Calculated properties

crystal, symmetry, system, lab value, functional, remark, result
LaNdFeO4, I4mm, -, -, DFT (r2SCAN), doubtful: it includes the strain energy of another functional's geometry, E_f -3.0 eV atom⁻¹
ordered Mg0.5Cd0.5Al2O4, "F-43m, cubic", -, -, DFT (PBEsol), -, static relative permittivity 9
Fe5Co3Ni2, "Cmmm, orthorhombic", +2% biaxial strain in the (001) plane, -, EAM (force field), -, strain energy per atom 1.494 meV atom⁻¹; average in-plane stress (tensile positive) 0.658 GPa
AuGaAl, "F-43m, cubic", "+4.5% biaxial strain in the (001) plane, other dimensions held", -, DFT (PBEsol), -, calculated energy gap 0.0 eV
HfPbSi2N4O2, "P1, triclinic", -, -, SevenNet-l3i5+D3(BJ) (machine-learned potential), -, frequency of the lowest Γ-point optical mode (negative values denote imaginary frequencies) 89.59 1/cm
ordered PbAl0.25Ga0.75SiH, "P3m1, trigonal", -, -, MACE-MPA-0 (machine-learned potential), doubtful: it relaxed to a cell whose proportions differ from the given one's by over 8%, E_f 0.2 eV atom⁻¹
LaAlO3 (LAO), "I4/mcm, tetragonal", -, -, MACE-MPA-0+D3(BJ) (machine-learned potential), -, total-energy difference E − E_Pm-3m -4.73 meV atom⁻¹
ordered W0.5Mo0.5O3, "P4mm, tetragonal", at 4.5 GPa, -, SevenNet-0 (machine-learned potential), -, cell volume per atom 14 Å³/atom
La3FeAl2O9, "P4/mmm, tetragonal", "-3% biaxial strain in the (001) plane, other dimensions held", -, DFT (PBEsol), -, calculated energy gap 0.0 eV
PbCl2-type strontium fluoride, -, +1.2% shear strain between [001] and [010], -, DFT (PBE), -, average nearest-neighbor distance 2.489 Å; shortest F nearest-neighbour distance 2.470 Å; distance from fluorine to the furthest atom in its first coordination sphere 2.631 Å
Hf3Si3N8, "P-6, hexagonal", -, -, MACE-MPA-0 (machine-learned potential), without LO-TO splitting, highest optical phonon frequency at Γ 788 1/cm
ordered RbCaCl2.5Br0.5, "Cmmm, orthorhombic", on the lattice of Cs2Ca2Cl5Br, -, rev-vdW-DF2, without LO-TO splitting, highest optical phonon frequency at Γ 267 1/cm
ordered Sn0.0625Si0.4375Ge0.5, "P-4m2, tetragonal", -, -, B3LYP, -, calculated energy gap 1.5 eV
BiScO3, R3m, -, -, TPSS, -, calculated min. direct gap 3.568 eV
W2SSe3, P3m1, "+1.5% biaxial strain in the (0001) plane, other dimensions held", -, r2SCAN+SOC, -, calculated min. direct gap 0.965 eV
NiRhCo2, "P3m1, trigonal", on the lattice of RuRhCo2, -, revPBE, -, density of states N(E) averaged over approximately EF ± 0.2 eV 1.087 states/eV per atom; average vF 2.925 10⁵ m/s; spin polarization near the Fermi level -49.94 %; highest spin moment of any atom 1.846 μB
cubic BaZrO3, Pm-3m, -1.2% biaxial strain in the (110) plane, -, rigid-ion Morse (force field), -, frequency of the lowest Γ-point optical mode (negative values denote imaginary frequencies) 133.2 1/cm
Ta2WN3, "R32, rhombohedral", -, -, DFT (r2SCAN), -, frequency of the lowest Γ-point optical mode (negative values denote imaginary frequencies) 164.7 1/cm
ordered Ba0.5Sr0.5TiO3, "Cm, monoclinic", +3% shear strain between [100] and [010], -, optB86b-vdW, -, electron band mass 0.65 m_e
PbPS3, -, "2D sheet, +2% biaxial strain in its plane", -, DFT (PBEsol), -, ionisation energy 6.2 eV
ordered InGa0.5Al0.5O3, "P-6m2, hexagonal", at 8 GPa, -, DFT (r2SCAN), -, cell volume per atom 11 Å³/atom
CuRuCoNi, "F-43m, cubic", -, -, DFT (r2SCAN), -, magnetic moment per atom 1.1 μB/atom
InGa3Al2Sb6, "Cm, monoclinic", -2.4% uniaxial strain along [010], -, DFT (PBEsol), -, strain energy per atom 4.273 meV atom⁻¹; σ_uniaxial (tensile > 0) -1.904 GPa
HfSiO4 (hafnium orthosilicate), "C2/m, monoclinic", -, HfSiO4 (I41/amd): volume = 10.73 Å³/atom (diffraction), PET-MAD-S 1.6 (machine-learned potential), -, cell volume per atom 12 Å³/atom
ordered ScTa0.5Nb0.5O4, "P2, monoclinic", -, -, DFT (PBEsol), -, frequency of the lowest Γ-point optical mode (negative values denote imaginary frequencies) 126.1 1/cm
GeSi4C5, P3m1, -, -, DFT (PBEsol), -, E_f -0.1 eV atom⁻¹
La2LuAl3S9, "Cmmm, orthorhombic", at 6 GPa, -, DFT (r2SCAN), -, cell volume per atom 19 Å³/atom
MnFe3Pd2Ni2, "P4mm, tetragonal", -, -, DFT (PBE), -, magnetic moment per atom 1.8 μB/atom
BaSrAu10, P6/mmm, -0.8% uniaxial strain along [0001], -, DFT (PBEsol), "doubtful: the k-mesh, or the interpolation on it, may be too coarse", strain energy per atom 0.875 meV atom⁻¹; σ_uniaxial (tensile > 0) -1.048 GPa
Y2AlN3, "P-3m1, trigonal", at 8 GPa, -, DFT (r2SCAN), -, calculated min. direct gap 1.828 eV
ordered Si0.5Sn0.5, "Cm, monoclinic", -, -, DFT (r2SCAN), -, unit-cell edge length a 14.04 Å; lattice parameter b 4.210 Å; lattice constant c 6.021 Å; mass density 4.533 g/cm³; average nearest-neighbor distance 2.493 Å; lattice parameter β (conventional cell) 115.0 degrees
ordered Ge0.5Si0.5O2, "Cmmm, orthorhombic", at 6 GPa, -, PET-OMat-S (machine-learned potential), -, cell volume per atom 9 Å³/atom